DFT results

Task: estimate the rVV10 result for C7H4BrNO (P21, #4) (2 GPa).
Answer: average volume per atom 10.3 A^3/atom
Experiment gives C7H4BrNO (P21) at ambient pressure a volume of 11.71 Å³/atom (100 K, diffraction).